First-principles data

## YWN3 (001) surface (space group Cmcm), 12.0 Å slab
r2SCAN+rVV10+SOC results
VBM depth below vacuum: 6.7 eV

## Mo2SSeTe2 (space group P1), P_Se center, 1 in every 6 substituted
rVV10 results
ΔE_sub: 0.9 eV

## Ta3V3Rh2 (space group R32), neutral Ta_Rh center, supercell size: 32 atoms, reference: pure elements
N12 results
remark: doubtful: it includes the strain energy of another functional's geometry
E_form: 1.5 eV

## MoPd6Al (space group P4/mmm), Sn substituting for Al, 1 in 4
PBEsol results
remark: doubtful
total magnetization of the cell: 2.395 Bohr magnetons

## Ga8PAs6Sb (space group Pm), Bi substituting for As (site 6 of 6), 1 in 12
r2SCAN+D3(BJ) results
ΔE_sub: 1.3 eV

## Zr5S2Se8 (space group P-1), As_S center, 1 in every 4 substituted
MACE-MPA-0+D3(BJ) (machine-learned potential) results
ΔE_sub: 2.3 eV

## Sr2MnS2F2 (space group P-4m2)
r2SCAN results
theoretical max. energy gap near E_F: 2.790 eV
theoretical gap between the highest occupied and lowest unoccupied levels: 2.790 eV

## sillimanite (Al2SiO5), Cu_Al center (6-fold site), 1 in every 8 substituted
PBEsol results
theoretical max. energy gap near E_F: 3.503 eV
theoretical gap between the highest occupied and lowest unoccupied levels: 0.227 eV
measured: undoped Al2SiO5 (Pnma): band gap 9.1 eV (single crystal, XPS valence edge plus core-level electron energy loss onset)

## Mg3Sc2Au2Zn (space group P-4m2), Hg substituting for Zn, 1 in 4
PBEsol results
ΔE_sub: -0.3 eV

## NbW3S3Se5 (space group Cm), neutral Va_W center (site 1 of 3), supercell size: 24 atoms
optB88-vdW results
remark: doubtful: the cell, or its vacuum, may be too small for this result
DOS within ~0.4 eV of E_F: 0.429 states/eV per atom

## AgInSn3 (110) surface (space group C2/m), 12.7 Å slab
LDA results
theoretical E_g: 0.0 eV

## Pt3B (space group P2221), neutral H interstitial, 32-atom cell
PBEsol results
DOS within ~0.4 eV of E_F: 0.436 states/eV per atom